Simulation summary

| Crystal | Space group | System | Functional | Remark | Result | experiment |
|---|---|---|---|---|---|---|
| yavapaiite-type MoBaP2O8 | - | (001) in-plane biaxial strain of +0.8% | PBE | doubtful: differences from other cells or methods may come from unequal k-meshes, smearings or other settings | maximum local spin moment 1.565 μB | unstrained MoBaP2O8 (monoclinic yavapaiite-type, C2/m): ordered moment = 1.42 μB (for Mo, 1.5 K, neutron powder diffraction) |
| AlSb2AsTe5 | P3m1, No. 156 | - | rev-vdW-DF2 | doubtful | mean density of states in a window of roughly ±0.2 eV centred on EF 0.178 states/eV per atom | - |
| thortveitite-type indium pyrosilicate | - | - | PBE | doubtful: it includes the strain energy of another functional's geometry | enthalpy of formation -2.24 eV atom⁻¹ | - |
| trigonal Te | P3121 | +2.4% uniaxial strain along [1-100] | PBE | - | mean atomic volume 35.5 Å³ per atom | unstrained Te (P3121): volume = 34.00 Å³/atom (diffraction) |